Compound	Symmetry	Case	Functional	Result	expt.
As3 In6 P1 Sb2	Cm, no. 8	-	DFT (PBEsol)	near-Fermi-level density of states (DOS, window half-width ≈ 0.4 eV) 0.351 states/eV per atom	-
Pb1 Se2 Zn1	R3̄m, no. 166	-	DFT-LDA	bulk modulus B 29 GPa	-
Cu1 Pd1 Sn8	C222, no. 21	-	TPSS	near-Fermi-level density of states (DOS, window half-width ≈ 0.2 eV) 0.423 states/eV per atom	-
As1 Be1 Li1	P4/nmm, no. 129	(110) plane strained biaxially by +0.75%	DFT (PBE)	average volume per atom 15 Å³ per atom	unstrained As1 Be1 Li1 (P4/nmm): volume 14.57 Å³/atom (diffraction)
Cr4 Ge1 S8	F4̄3m, no. 216	-	PET-OMat-S (machine-learned potential)	average volume per atom 16 Å³ per atom	-
BiSb5Te9	-	sheet, +2% uniaxial strain along a shortest lattice vector	WC	electron affinity χ 4.4 eV	-
Nb1 O4 Y1	Cmmm, no. 65	-	DFT (PBE)	average volume per atom 13 Å³ per atom	Nb1 O4 Y1 (C2/c): volume 12.36 Å³/atom (diffraction)
As1 Cl1 Ti1	P3m1, no. 156	-	PBEsol0	calculated smallest valence-to-conduction band gap at the same k-point 2.272 eV	-
Bi1 Mn5 Pr12	Immm, no. 71	-	DFT (PBE)	lattice parameter along the a axis 10.00 angstrom; b 10.09 angstrom; cell parameter along the c axis 10.42 angstrom	-
Cd1 Cu2 O4 Sn1	P3̄m1, no. 164	(0001) plane strained biaxially by +1.5%	PW91	near-Fermi-level density of states (DOS, window half-width ≈ 0.2 eV) 0.583 states/eV per atom; maximum atom-resolved spin moment 0.000 μ_B	-
Mo1 O9 W2	Cmmm, no. 65	-	DFT (PBE)	calculated smallest valence-to-conduction band gap at the same k-point 1.005 eV	-
1T-HfS₂	-	+1.6% (0001) biaxial strain, out-of-plane dimension fixed	DFT (PBEsol)	calculated smallest valence-to-conduction band gap at the same k-point 1.699 eV	-
S2 Se2 Sn1 Zr1	Pm, no. 6	-	DFT-LDA	average volume per atom 23 Å³ per atom	-
Hf4SnGeSi2O16	P-4m2	-0.75% biaxial strain in the (001) plane	DFT (PBE)	calculated smallest valence-to-conduction band gap at the same k-point 3.542 eV	-
TiNbCN	Cm	-	DFT (r2SCAN)	shortest center-to-vertex distance in the Ti coordination polyhedron 2.111 angstrom; longest center-to-vertex distance in the Ti coordination polyhedron 2.198 angstrom	-
Mn1 Ta1 Zr1	Imma, no. 74	(010) plane strained biaxially by -3%	DFT (PBE)	lattice parameter along the a axis 5.083 angstrom; b 5.726 angstrom; cell parameter along the c axis 6.934 angstrom; mass density 10.77 g/cc; average nearest-neighbor distance 2.651 angstrom; shortest center-to-vertex distance in the Mn coordination polyhedron 2.541 angstrom	-